Simulation summary

Compound & Symmetry & Case & expt. & Functional & Average volume per atom [Å^3/atom] \\
\hline
ScPt6Ag & P4/mmm & - & - & r²SCAN & 15.7 \\
LaCu$_3$As$_2$ & P-3m1 & - & - & GGA-PBEsol & 16.9 \\
HfRh6Au2 & Immm & - & - & SOGGA & 14.6 \\
Ca$_2$Sr$_2$Sb$_2$Se & I4/mmm & - & - & GGA-PBEsol & 33.6 \\
AuSmO$_3$ & Pm-3m & - & - & GGA-PBEsol & 13.3 \\
TiMo2Si2C5 & P3m1 & - & - & OFR2 & 11.8 \\
ZrMoNi2Si4 & P4mm & - & - & GGA-PBEsol & 13.8 \\
Mg5ZnS4Te2 & P3m1 & - & - & GGA-PBEsol & 25.2 \\
Sn$_2$AgScSe$_4$ & P-1 & ordered, space group P2/m & - & GGA-PBEsol & 23.6 \\
CuMgRbTe$_2$ & I-4m2 & under uniaxial strain of +2% in the [110] direction & - & GGA-PBEsol & 29.1 \\
Sn$_2$Te$_3$ & P1 & biaxially strained by +0.5% in the (001) plane & - & PET-OMat-S (machine-learned potential) & 34.5 \\
C$_5$H$_2$BrI$_2$N & P2$_1$/c & - & volume = 18.93 Å³/atom (299 K, diffraction) & r2SCAN+D3(BJ) & 18.4 \\
Li2MnSiSe4 & I-42m & - & - & GGA-PBEsol & 22.6 \\
Co2PdSiO4 & Fmm2 & +3% biaxial strain in the (001) plane & - & MACE-MPA-0 (machine-learned potential) & 12.5 \\
Cu6GeO8 & Fm-3m & at 6 GPa & - & GGA-PBEsol & 11.9 \\
GaAlZn$_2$Ag$_2$Se$_6$ & P1 & under uniaxial strain of -1.5% in the [010] direction & - & r²SCAN & 24.0 \\